Calculated properties

We ran SevenNet-l3i5 (machine-learned potential) on BaSr2Hf3O9 in P-3m1 (remark: without LO-TO splitting) and found that its ω_max(Γ) is 807 cm^-1. We ran r2SCAN on Ta2O5 in Cmmm (biaxial ε_∥ = +0.75%, (001) plane) (remark: without LO-TO splitting) and found that its ω_max(Γ) is 826 cm^-1. We ran MACE-MPA-0 (machine-learned potential) on InGa2AlO6 in R3 (remark: without LO-TO splitting) and found that its ω_max(Γ) is 650 cm^-1. When TiWSi4 in Amm2 is calculated with MACE-MPA-0 (machine-learned potential) (remark: doubtful: it relaxed to a cell whose proportions differ from the given one's by over 8%; without LO-TO splitting), the ω_max(Γ) is 414 cm^-1. When MoRu in P-6m2 is calculated with vdW-DF-cx (remark: without LO-TO splitting), the ω_max(Γ) is 168 cm^-1. As measured, unstrained TiO2 (anatase, I41/amd) has a highest zone-centre phonon of 639 cm⁻¹ (powder, Raman). When anatase TiO2 (uniaxial [001] strain of +2.4%) is calculated with PBEsol (remark: without LO-TO splitting), the ω_max(Γ) is 630 cm^-1. When a 2D slab of InBr3 is calculated with PET-OMAD-S (machine-learned potential) (remark: without LO-TO splitting), the ω_max(Γ) is 216 cm^-1. As measured, unstrained Ga4Se3S (alloy, P-6m2) has a highest zone-centre phonon of 324.9 cm⁻¹ (300 K, Raman scattering). We ran PBE+D3(BJ) on Ga4Se3S in P3m1 (biaxial ε_∥ = -3.6%, (0001) plane) (remark: without LO-TO splitting) and found that its ω_max(Γ) is 347 cm^-1. When Sc3AlO6 in R3 is calculated with MACE-MPA-0 (machine-learned potential) (remark: without LO-TO splitting), the ω_max(Γ) is 642 cm^-1. We ran PET-MAD-S 1.6 (machine-learned potential) on a sheet of SnBiSbS4 (remark: without LO-TO splitting) and found that its ω_max(Γ) is 257 cm^-1. We ran r2SCAN on Ba2ZrTiO6 in Fm-3m (-2% biaxial strain in the (001) plane) (remark: without LO-TO splitting) and found that its ω_max(Γ) is 822 cm^-1. We ran LDA on MgBe2P2 in P-3m1 (remark: without LO-TO splitting) and found that its ω_max(Γ) is 531 cm^-1.